- tetragonal Hg2MgPbTe4 (I-42m, tetragonal): optB88-vdW E_f -0.35 eV atom⁻¹
- monoclinic RuSe4 (C2/m, monoclinic), +3% (001) biaxial strain: rev-vdW-DF2 volume per atom 22.1 Å^3/atom
- rhombohedral Pb7SSe4Te2 (R-3m, rhombohedral): r2SCAN unit-cell parameter a 4.420 angstrom, length of lattice vector c 75.72 angstrom, calculated density 7.984 g/cm3, mean NN distance 3.100 angstrom
- Pt4MgGa5 (Cm), +1% uniaxial strain along [001]: PBEsol density of states within about 0.2 eV of the Fermi energy 0.262 states/eV per atom, strain energy E_s 0.622 meV atom⁻¹, uniaxial normal stress (compression negative) 1.214 GPa
- Hg4Se3S (P-1): r2SCAN+D3(BJ) threshold energy for strong absorption (10 per micrometer) 2.586 eV, index of refraction at 589 nm 3.425, k (589 nm) 0.183, index of refraction at 193 nm 1.156, k (193 nm) 1.947
- tetragonal AlN2OTa (P4mm, tetragonal), at 10 GPa: r2SCAN volume per atom 12.7 Å^3/atom
- HfV8Mo2W (P3m1), at 10 GPa: optPBE-vdW density of states within about 0.4 eV of the Fermi energy 0.799 states/eV per atom
- wolframite-type MoNiO4, at 10 GPa: HSE06 volume per atom 10.0 Å^3/atom
- trigonal CoFeNi (P3m1, trigonal), lattice parameters set to RuCoNi values: r2SCAN magnetic moment 1.79 μ_B/atom; vs measured: unstrained Fe0.333Co0.333Ni0.333 (alloy, Fm-3m): saturation moment per atom = 1.702 μB (5 K, SQUID magnetometry)
- cubic F6LiSb (Fm-3m, cubic): r2SCAN E_f -2.76 eV atom⁻¹
- tetragonal ordered Hf0.8Zr0.2Fe (P4/mmm, tetragonal): PBEsol E_f -0.33 eV atom⁻¹
- tetragonal Ga2InP4Ti (P-42m, tetragonal): r2SCAN volume per atom 22.2 Å^3/atom
- tetragonal CuRuW (I4mm, tetragonal), biaxially strained by +2% in the (110) plane, cell otherwise fixed: r2SCAN (remark: doubtful) strain energy E_s 19.79 meV atom⁻¹
- trigonal BaLuO8P2 (P-3m1, trigonal): LDA density of states within about 0.4 eV of the Fermi energy 0.759 states/eV per atom
- cubic Ba2MoNbO6 (Fm-3m, cubic), at 20 GPa: HSE06 (remark: not the ground state) calculated band gap 0.00 eV
- tetragonal AgIn5La (P4/mmm, tetragonal): r2SCAN volume per atom 25.8 Å^3/atom
- CrSi (P21/c), -3% uniaxial strain along [100], other dimensions held: MGGAC density of states within about 0.2 eV of the Fermi energy 0.514 states/eV per atom
- trigonal AgCo4Ni3 (P3m1, trigonal): PET-OMat-S (machine-learned potential) B_0 176 GPa
- tetragonal Mo2Ni (I4/mcm, tetragonal), biaxially strained by +1.6% in the (001) plane, cell otherwise fixed: r2SCAN density of states within about 0.2 eV of the Fermi energy 1.016 states/eV per atom, strain energy E_s 12.57 meV atom⁻¹, mean in-plane normal stress in the tension-positive convention 9.072 GPa
- Zr3Ni4Ge4 (Immm): LDA (remark: doubtful: it includes the strain energy of another functional's geometry) E_f -0.80 eV atom⁻¹
- L10 FeNi (P4/mmm): PBEsol density of states within about 0.2 eV of the Fermi energy 0.631 states/eV per atom, mean Fermi velocity ⟨v_F⟩ 4.481 10⁵ m/s, spin polarisation of the electronic states near the Fermi level -34.10 %, maximum local spin moment 2.560 Bohr magnetons; vs measured: Fe0.5Ni0.5 (alloy, Fm-3m): ordered moment = 2.54 μB (single crystal, for Fe, 300 K, disordered, neutron scattering)
- tetragonal AlTa4W5 (P4/mmm, tetragonal): PET-OMAD-S (machine-learned potential) lowest Γ-point phonon frequency excluding acoustic modes (imaginary reported as negative) 44.16 cm⁻¹
- monoclinic As2Ca3MgN2Zn2 (Pm, monoclinic), lattice parameters set to Ca3CdZn2N2As2 values: PBEsol threshold energy for strong absorption (10 per micrometer) 2.020 eV, reflectivity R(λ = 589 nm) 38.65 %, index of refraction at 589 nm 4.196, k (589 nm) 0.600, index of refraction at 193 nm 1.450, k (193 nm) 1.857
- C8H8Br4 (P21/c), +2.25% biaxial strain in the (001) plane: HSE06+D3 calculated E_g (direct) 4.566 eV, harmonic average of the effective mass of holes over crystal directions 1.789 m0, strain energy E_s 0.675 meV atom⁻¹, mean in-plane normal stress in the tension-positive convention 0.431 GPa
- IrInS4 (P2/m), on the lattice of IrAuS4: r2SCAN calculated E_g (direct) 0.877 eV
- rhombohedral BiCa2O6Sc (R-3, rhombohedral): PBEsol E_f -2.53 eV atom⁻¹
- C7H5F2NO (P21): r2SCAN+D3(BJ) unit-cell parameter a 4.435 angstrom, cell length b 8.472 angstrom, calculated density 1.669 g/cm3, mean NN distance 1.171 angstrom, ∠(a, c) of the conventional cell 98.47 degrees, shortest F–X distance (X in the first shell) 1.345 angstrom; vs measured: a = 4.468, b = 8.486, c = 8.881 Å (single crystal, 123 K, single-crystal X-ray diffraction, on the paper's own axes)
- cubic O8Pb6Sn (Fm-3m, cubic): N12 E_f -1.06 eV atom⁻¹
- CsKZn2P2 (P-3m1): PBEsol lowest Γ-point phonon frequency excluding acoustic modes (imaginary reported as negative) 51.15 cm⁻¹
- monoclinic AgAsCsRb (P21/m, monoclinic): PBEsol volume per atom 33.6 Å^3/atom
- trigonal ordered LiNbSe0.5Te1.5 (P3m1, trigonal), at 4 GPa: CHGNet 0.3.0 (machine-learned potential) Hill-averaged shear modulus G_H 24.44 GPa, Young's modulus (Voigt–Reuss–Hill average) 64.45 GPa, C11 90.69 GPa, C12 54.21 GPa, C13 43.32 GPa, C33 75.72 GPa
- tetragonal HfRh4SiZn2 (P4/mmm, tetragonal): HSE06 calculated band gap 0.00 eV